DFT results

formula  space group  system  measured  theory  remark  result
ordered WS1.5Se0.5  P3m1, #156  uniaxial strain ∥ [11-20]: +3%  -  GLLB-SC  -  me* 0.43 mₑ
zinc blende hafnium nitride  -  -  -  WC  doubtful  mean Fermi velocity ⟨vF⟩ 7.419 10⁵ m/s
ordered Sc0.4In0.2Al0.4N  R-3m, #166  -  -  PBE  -  hole conductivity effective mass (directional harmonic mean) 0.637 mₑ; arithmetic mean of the Voigt and Reuss shear moduli 125.5 GPa; Hill-averaged Young's modulus 311.9 GPa; C11 395.4 GPa; C12 125.6 GPa
tantalum niobium carbide Ta6NbC7  R-3m, #166  at 9 GPa  -  revTPSS  -  N(E) within ~0.4 eV of EF 0.306 states/eV per atom
hexagonal boron nitride  -  uniaxial strain ∥ [1-100]: +1.5%  unstrained BN (P63/mmc): volume = 9.04 Å³/atom (diffraction)  LDA  -  volume per atom 8.6 A^3/atom
wurtzite MgTe  P63mc  -  -  MACE-MPA-0 (machine-learned potential)  without LO-TO splitting  ω_max(Γ) 241 cm⁻¹
tungsten rhenium sulfide WReS4  -  two-dimensional crystal  -  PBEsol  -  N(E) within ~0.2 eV of EF 0.474 states/eV per atom
1T-hafnium ditelluride  -  -  -  rev-vdW-DF2  without LO-TO splitting  ω_max(Γ) 178 cm⁻¹
hcp lanthanum  -  -  La (Fm-3m): volume = 37.30 Å³/atom (diffraction)  r2SCAN  -  volume per atom 38.0 A^3/atom
Si2GeO6  C222, #21  -  -  PBEsol  -  maximum first-shell bond length around germanium 1.731 Å
Cu2BaGeO4  P-3m1, #164  -  -  PBEsol  doubtful: it includes the strain energy of another functional's geometry  formation enthalpy -1.00 eV atom⁻¹
ordered SnMoS0.5Se3.5  P3m1, #156  -  -  LDA  -  formation enthalpy -0.33 eV atom⁻¹
BaSrIrO4  I4mm  -  -  PBEsol  -  volume per atom 14.3 A^3/atom
ordered Hf0.25Zr0.25Ti0.5GeSi  C222, #21  uniaxial strain ∥ [010]: -1.5%  -  LDA  -  N(E) within ~0.4 eV of EF 0.358 states/eV per atom
lithium zinc carbide LiZnC12  P6/mmm, #191  -  -  PET-MAD-S 1.6 (machine-learned potential)  without LO-TO splitting  ω_max(Γ) 1223 cm⁻¹
PbSrTi2O6  P4mm  -  Pb0.5Sr0.5TiO3 (alloy): optical gap = 3.55 eV (film)  WC  -  calculated band gap 1.85 eV